* intermetallic SrZnIn₃ (No. 107): r2SCAN with the coupling to phonons Sommerfeld coefficient γ in r2SCAN 3.59 mJ/(mol K²)
* fcc niobium dihydride: r2SCAN energy of formation -0.27 eV per atom
* SrAgP (P63/mmc): r2SCAN net moment 0.00 μB per atom
* potassium hexafluorostannate(IV) (No. 164): r2SCAN net moment 0.00 μB per atom
* potassium cadmium phosphide K₄CdP₂ (No. 166), temperature: 300: Boltzmann equation in PET-MAD (on a structure that the potential relaxed and DFT didn't) mean lattice thermal conductivity at 300 K by the Boltzmann equation in a learned potential 1.20 W/(m K), lattice thermal conductivity in its best direction at 300 K by the Boltzmann equation in a learned potential 1.20 W/(m K), lattice thermal conductivity in its worst direction at 300 K by the Boltzmann equation in a learned potential 1.20 W/(m K), ratio of the best direction's lattice thermal conductivity to the worst's at 300 K by the Boltzmann equation in a learned potential 1.04, mean lattice thermal conductivity with one isotope of each element at 300 K by the Boltzmann equation in a learned potential 1.20 W/(m K), mean width of the phonons, as a share of their frequency, at 300 K by the Boltzmann equation in a learned potential 4.7 %
* CaPtSi (P213), (210) surface: r2SCAN surface energy 1.26 J/m²
* RbLaSe2 (R-3m): G0W0 from r2SCAN (with r2SCAN's spin-orbit coupling added) computed least direct gap by G0W0 with spin-orbit coupling 3.92 eV, computed excess of the least direct gap over the band gap by G0W0 with spin-orbit coupling 0.41 eV
* thallium cadmium tin selenide Tl₂CdSnSe₄ (No. 121): HSE06 computed band gap 1.11 eV [experimental value: band gap 1.39 eV (optical)]
* intermetallic SrZnAl₃ (No. 107): r2SCAN shear modulus 49 GPa, Young's modulus 116 GPa
* hafnium palladium hydride Hf₂PdH₂ (No. 139): r2SCAN density 12.40 g/cm³, energy above competing phases 51 meV/atom, cohesive energy 4.85 eV/atom, states at Fermi level 0.71 per eV per atom
* KAgTe (P63/mmc): G0W0 from r2SCAN (with r2SCAN's spin-orbit coupling added) computed least direct gap by G0W0 with spin-orbit coupling 1.47 eV, computed excess of the least direct gap over the band gap by G0W0 with spin-orbit coupling 0.00 eV
* scheelite-type BaMoO4 (I41/a): r2SCAN density-of-states mass of the electrons 4.61 mₑ, electron mass in the lightest direction 2.29 mₑ, electron mass in the heaviest direction 22.84 mₑ, electrons' distance to the next band at their edge 0.16 eV, density-of-states mass of the holes 9.27 mₑ, hole mass in the lightest direction 3.54 mₑ
* Cs2InAlF6 (Fm-3m): r2SCAN net moment 0.00 μB per atom
* elpasolite Cs₂KAlF₆: r2SCAN electronic permittivity 2.18, lowest optical vibration at Γ 73 cm⁻¹, highest vibration at Γ, with the longitudinal shift 615 cm⁻¹
* sodium magnesium arsenide NaMgAs (No. 129): r2SCAN energy of formation -0.80 eV per atom
* Heusler Ni2HfAl (Fm-3m): PBEsol density 9.82 g/cm³, states at Fermi level 0.70 per eV per atom
* zirconium gold hydride Zr₂AuH₂ (No. 139): r2SCAN computed band gap 0.00 eV
* Li2MgSiS4 (Pmn21): r2SCAN bulk modulus 45 GPa
* barium bismuth bromide Ba₂BiBr (No. 166): r2SCAN+rVV10 density 5.53 g/cm³, energy above competing phases 50 meV/atom, cohesive energy 3.82 eV/atom
* Pt2Si (I4/mmm): r2SCAN root-mean-square Fermi velocity 11.64 10⁵ m/s
* silver copper tantalum sulfide AgCu₂TaS₄ (No. 111): r2SCAN electronic permittivity by r2SCAN 5.46
* antiperovskite Lu3InN (Pm-3m): PBEsol resistivity at 300 K 21.1 μΩ cm
* strontium bismuth iodide Sr₂BiI (No. 166): r2SCAN+rVV10 (remark: without LO-TO splitting) top optical phonon 135 cm⁻¹
* β-hafnium nitride bromide: r2SCAN+D4 energy of formation -1.95 eV per atom